DFT results

Crystal; Symmetry; lab value; Theory; Formation energy per atom [eV/atom]
HfNb3Se2; #8; -; r2SCAN; -0.74
CsAlTiO4; #33; -; r2SCAN; -3.07
Ti8Pt8Si7As; #216; -; PBEsol; -0.94
CuTe2O4I; #29; -; r²SCAN+rVV10; -0.86
Cu5Te4; #166; -; r²SCAN+rVV10; -0.02
BaTa24Re10Ge4; #123; -; r²SCAN+rVV10; -0.35
SrCa3Zr16C12N8; #166; -; r2SCAN; -1.28
Hg5Cd5Te2S8; #5; -; r²SCAN+rVV10; -0.47
Pb2MgNb2O10; P42/mnm; -; r2SCAN; -2.12
YHfRe4; #186; -; r2SCAN; -0.31
Cd4TeSe3; #121; -; r2SCAN; -0.71
CuZn2AlSe4; #121; -; HSE06; -0.84
Sr15HgW8O40; #1; -; r2SCAN; -2.86
CdZn3S4; #160; -; r²SCAN+rVV10; -0.91
Hf3VC3N; #214; -; r2SCAN; -1.15
CuBeAlO3; #166; -; r2SCAN; -2.51
ThNH; #166; -; r²SCANh; -1.48
PdHf11N16; P2; -; r²SCANh; -1.52
RbGaTe2; #15; -; r²SCAN+rVV10; -0.85
NiAs-type barium oxide; -; BaO (Fm-3m): formation enthalpy -548 kJ/mol (quoted experimental value); HSE06; -2.53
Hf15Te16; #107; -; r²SCAN+rVV10; -0.81
Sc4Hf3O12; #148; -; HSE06; -3.67
AcAl4; P-6m2; -; r2SCAN; -0.28
Ca2Ti3Ge4; #14; -; PBEsol; -0.67
PbBe4TiO7; P63mc; -; r2SCAN; -2.79
Ba3GeO; Pnma; -; PBEsol; -1.39
RbHf4Ta2N9; #2; -; r2SCAN; -1.54
GeS2 (germanium disulfide); #43; GeS2 (phase not stated): formation enthalpy -125.4 kJ/mol (298 K); HSE06; -0.40
La2Po3; #166; -; r2SCAN; -1.47
Sc4C3; Cmmm; -; r²SCAN+rVV10; -0.53
KPbOF; F-43m; -; vdW-DF-cx; -1.87
AlAsO4; P21/c; AlAsO4 (P3121): formation enthalpy -1431.1 kJ/mol (298.15 K); r2SCAN; -2.15